[evGW0@r2SCAN] RbBaSrO₆I (R3): computed smallest direct gap = 4.897 eV
[EAM (force field)] CoNiCuAl₂ (P3m1), sheared by +4.5% between the [0001] and [11̄00] axes: lowest optical phonon at the zone centre (negative if imaginary) = 108.8 cm⁻¹
[HSE12] BaSrCu4 (P6/mmm): computed band gap = 0.00 eV
[MACE-MPA-0 (machine-learned potential)] Mg6Rh2Pd (P-3m1): shear modulus (Hill average) = 32.07 GPa, Young's modulus (Hill average) = 83.96 GPa, elastic constant C11 = 132.3 GPa, elastic constant C12 = 57.54 GPa, elastic constant C13 = 36.17 GPa, elastic constant C33 = 136.1 GPa
[rev-vdW-DF2] InAlSe₂ (C2/c): highest zone-centre vibration of the computed cell = 397.4 cm⁻¹
[M05] Al₃BP₄ (Pmm2): computed band gap = 2.61 eV
[BEEF-vdW] TaWNb₈ (P1̄): density of states within about 0.4 eV of the Fermi level = 1.313 states/eV per atom, energy of mixing from WNb4 and TaNb4 in the C2/m structure = -5.022 meV/atom
[HSE06] Ca₂NH (P3̄m1): lattice constant a = 3.497 Å, lattice constant c = 6.168 Å, density = 2.420 g/cm³, mean distance to the nearest neighbour = 2.467 Å
[PBEsol] GaPS₂Se₂ (P1): shear modulus (Hill average) = 15.41 GPa, Young's modulus (Hill average) = 37.70 GPa, Poisson's ratio (Hill average) = 0.223, longitudinal speed of sound in a polycrystal = 3.388 km/s, transverse speed of sound in a polycrystal = 2.023 km/s
[rMS-RPBEl] RbNa₂Sc₃Se₆ (Cm): formation energy = -1.56 eV/atom
[LDA] Ir₄S₃OCl₄ (P3m1) (remark: doubtful): mean electron effective mass = 0.99 m_e
[rMS-RPBEl] Mn₂VO₄ (C2/m), in the unit cell of Zn₂VO₄: computed band gap = 0.00 eV
[sX-LDA] Hf₂N₂S (Immm), -1.2% uniaxial deformation along [010]: computed band gap = 2.72 eV
[PBEsol] SnGe2SiS8 (P-4), on the lattice of SnGe2SiSe8: mean distance to the nearest neighbour = 2.222 Å, mean distance from the S site to its 2 nearest neighbours = 2.276 Å
[HSE06+BSE] SeO₂ (Pmc2₁): binding energy of the lowest direct exciton = 1.253 eV, energy of the lowest bright exciton = 4.266 eV, refractive index at 589 nm with excitons = 2.120; vs expt.: SeO2 (P42/mbc): refractive index = 1.76 (at 589 nm)
[r²SCAN] Mg₃Sc₄Ru (P4/mmm): density of states within about 0.2 eV of the Fermi level = 0.630 states/eV per atom
[r²SCAN] V₂MoO₈ (Cmm2) (remark: without LO-TO splitting): highest zone-center phonon frequency = 1007 cm-1
[r²SCAN] HgCd₄Se₂Te₃ (R3m): formation energy = -0.54 eV/atom
[PBEsol] Lu₂ZnSb (Amm2): bulk modulus = 78 GPa
[SCAN+rVV10] SnTe (Pnma) (remark: doubtful): computed smallest direct gap = 0.899 eV; vs expt.: SnTe (rock salt, Fm-3m): band gap = 0.18 eV
[r²SCAN] ZrTiGe₂O₈ (I4̄): mean electronic relative permittivity = 5.261, long-wavelength refractive index (mean over directions) = 2.294
[SevenNet-0 (machine-learned potential)] stannite CuMn₂InSe₄, -1.5% (001) biaxial strain: energy relative to the unstrained cell = 1.338 meV/atom, mean in-plane stress, positive in tension = -0.573 GPa
[B3LYP] Bi₄As₂Se₃ (P3̄m1), -1% uniaxial deformation along [11̄00]: computed band gap = 1.12 eV
[PET-OMat-S (machine-learned potential)] InAlB2P4 (Pmm2), at 10 GPa: volume = 15.6 Å³/atom
[PBEsol] MgCd₂Se₃ (Cmc2₁): lowest optical phonon at the zone centre (negative if imaginary) = 36.31 cm⁻¹
[PBEsol] HfTaPt₁₀ (C2/m): bulk modulus = 270 GPa
[r²SCAN] CaCuSiGe₂ (I4mm): formation energy = -0.28 eV/atom
[PET-MAD-S 1.6 (machine-learned potential)] TlGaCl₃F₃ (P1): transverse speed of sound in a polycrystal = 1.912 km/s, elastic Debye temperature = 237.2 K
[HISS] Gd₃Pd₂Rh₄In₃ (Imm2): net magnetic moment = 1.78 μB/atom
[HSE06] CaPt₃Ga₄ (P4/mmm) (remark: without LO-TO splitting): highest zone-center phonon frequency = 205 cm-1
[LDA] Hf2RuRh (Fm-3m): density of states within about 0.2 eV of the Fermi level = 0.724 states/eV per atom
[PBEsol] CdRhNiIn (F4̄3m): formation energy = -0.17 eV/atom